Simulation summary

Crystal, Space group, System, experiment, Method, Remark, Result
Ti2N2F, I4/mmm, -, -, r2SCAN, -, "second-highest principal plasma energy divided by the highest 1; flat-surface absorptance averaged over the solar spectrum 63 %; T_vis (daylight, 200 nm thick film) 3 %; LSPR quality factor −ε′/ε″ (λ = 555 nm) 0.00; reflectivity R(λ = 555 nm) 17 %; absolute reflectance anisotropy between polarizations at 555 nm 10 points"
NaZrSb, P4/nmm, -, -, r2SCAN, -, maximum local magnetic moment 0.41 μB; saturation magnetisation μ_0M_s 0.00 T; spin polarization ratio at the Fermi energy (absolute value) 0.00 %; energy advantage of parallel spin alignment over the best alternative arrangement -15 meV per magnetic atom
MnGeO4, Pmn21, "temperature: 300, grain: 20", -, Boltzmann equation in r²SCAN, without scattering by spins, "lattice thermal conductivity (κxx + κyy + κzz)/3 at 300 K (r2SCAN, BTE) 39.49 W/mK; lattice thermal conductivity along the least conductive direction at 300 K (BTE, r2SCAN) 28.60 W/mK; κL anisotropy (max/min) at 300 K from the r²SCAN phonon BTE 2.01; mean phonon thermal conductivity κph at 300 K and 20 nm grain size calculated with the r2SCAN functional 10.9 W/mK"
ZrNb3O6, R-3, "gap: HSE06, wavelength: 331, period: 91, width: 27, height: 136", -, "Meep, on r²SCAN with the gap of HSE06", -, ER of the wire-grid polarizer (WGP) at 331 nm 26.3 dB; wire-grid transmittance T at λ = 331 nm 67 %
LiHf4TiCo5Sb4Te2, P3m1, -, -, r2SCAN, -, bulk modulus K 90 GPa
LiAgBeSiTe4, I-4, "bands: hse06, direction: fastest, kelvin: 300, field: 100, length: 50", -, ensemble Monte Carlo (on r²SCAN's valleys corrected by HSE06), -, "longitudinal electron mobility (∥ E, Monte Carlo) 160 cm²/Vs"
Cs2TlAs3P4(11-1), Cc, -, -, r²SCAN+rVV10, -, surface formation energy 0.2 J m-2
PbLaBi3Nb2O11Te(001), P21, -, -, r2SCAN, -, surface formation energy 0.5 J m-2
SrTi2O5, Cmmm, -, -, r2SCAN, -, optical permittivity ε_opt 6.10; min ω_opt(Γ) -248 1/cm; max. Gamma-point phonon frequency (incl. LO/TO splitting) 837 1/cm
Ti2V3O10, Pmn21, -, -, r²SCAN+U, the magnetic order is undecided, total magnetic moment per atom 0.0 Bohr magnetons per atom
CaYbCdSb2, Cmc21, -, -, HSE06, -, calculated band gap Eg 0.5 eV
ordered Mg2.75Hg0.25As2, Cc, temperature: 300, -, Boltzmann equation in r²SCAN+rVV10, -, "lattice thermal conductivity (κxx + κyy + κzz)/3 at 300 K (r2SCAN, BTE) 1.00 W/mK; lattice thermal conductivity along the least conductive direction at 300 K (BTE, r2SCAN) 0.85 W/mK; κL anisotropy (max/min) at 300 K from the r²SCAN phonon BTE 1.37; mean relative phonon linewidth at 300 K (dispersion-corrected r2SCAN) 2.5 %; proportion of κ_lat due to interband phonon tunnelling at 300 K (r2SCAN with vdW interactions) 33 %"
BaCd2Sb2, Pnma, "temperature: 600, bands: hse06, carriers: electrons, doping: 19", -, phonons at Γ and the response to a field (r²SCAN+rVV10), -, εs (AMSET input) 25.9; ħω_po 14 meV
KAl2GeAs(0001), P-3m1, -, -, r²SCAN+rVV10, may be polar, surface formation energy 0.8 J m-2
MnFe2Rh3, P-3m1, -, -, r2SCAN, -, maximum local magnetic moment 3.93 μB; saturation magnetisation μ_0M_s 1.96 T; spin polarization ratio at the Fermi energy (absolute value) 3 %; energy advantage of parallel spin alignment over the best alternative arrangement 67 meV per magnetic atom
V2SiO4, Pmma, -, -, r²SCAN+U, -, bulk modulus K 193 GPa
InS, P63mc, -, -, "r²SCAN, of the electrons alone, at long wavelengths", -, optical index n 2.503; refractive index anisotropy (Δn) 0.094
HgCd2ZnSb4, P21, -, -, r²SCANh, -, total magnetic moment per atom 0.0 Bohr magnetons per atom
LiBi3, Pmmm, -, -, r2SCAN, -, calculated band gap Eg 0.0 eV
CuBS2, I-42d, "wavelength: 355, thickness: 2000, diameter: 80, bias: 5, gap: HSE06, bands: semilocal", -, "HSE06, without spin-orbit coupling", -, calculated band gap energy Eg of the photodiode material 2.76 eV
γ-NaAsSe2, -, -, "volume = 25.47 Å³/atom (100 K, diffraction)", r²SCAN+rVV10, -, V/N 26 Å³ per atom
ZnGeAs2, P-42c, -, ZnGeAs2 (I-42d): volume = 22.40 Å³/atom (diffraction), r²SCAN+rVV10, -, V/N 22 Å³ per atom
Zr4C2SF2, R3m, -, -, r2SCAN, -, calculated band gap Eg 0.0 eV
GaN, R3m, -, GaN (P63mc): formation enthalpy = -130 kJ/mol (a quantity whose measured values have been debated), r2SCAN, -, ΔHf -0.6 eV atom⁻¹
Pt2Te, P63/mmc, -, -, r2SCAN, -, ΔHf -0.2 eV atom⁻¹
ScRu3C, Pm-3m, -, -, r2SCAN, -, ΔHf -0.3 eV atom⁻¹
Nb2VO6, P42/mnm, -, -, r²SCAN+U, -, V/N 12 Å³ per atom
Ti3Nb2C3N2, R-3m, -, -, r2SCAN, -, V/N 10 Å³ per atom
CsCuZnTiSe4, Ama2, -, -, HSEsol, -, V/N 28 Å³ per atom
Lu2O3, Pbcn, -, Lu2O3 (Ia-3): thermal conductivity = 12.2 W/(m K) (295 K), Boltzmann equation in r²SCAN, -, "proportion of κL due to wave-like phonon tunnelling at 300 K (Boltzmann equation, r2SCAN) 4.47 %; κL anisotropy (max/min) at 300 K from the r²SCAN phonon BTE 1.12; lattice thermal conductivity along the least conductive direction at 300 K (BTE, r2SCAN) 9.23 W/mK; mean relative spectral width of the phonon modes at 300 K from Boltzmann transport theory at the r²SCAN level 1.99 %; avg. lattice thermal conductivity (LTC) at 300 K with the r2SCAN meta-GGA 9.6 W/mK"
Y2Rh3Cu, R-3m, -, -, MS2, -, mass density 8.93 g/cm^3; D(EF) 0.79 per eV per atom
CdInGaSnP4, P222, temperature: 300, -, Boltzmann equation in r²SCAN+rVV10, -, "r²SCAN+rVV10 κl,avg at T = 300 K 26.0 W/mK; lattice thermal conductivity along the least conductive direction at 300 K (BTE, r2SCAN) 24.88 W/mK; κL anisotropy (max/min) at 300 K from the r²SCAN phonon BTE 1.07; mean relative spectral width of the phonon modes at 300 K from Boltzmann transport theory at the r²SCAN level 0.32 %; proportion of κL due to wave-like phonon tunnelling at 300 K (Boltzmann equation, r2SCAN) 0.15 %"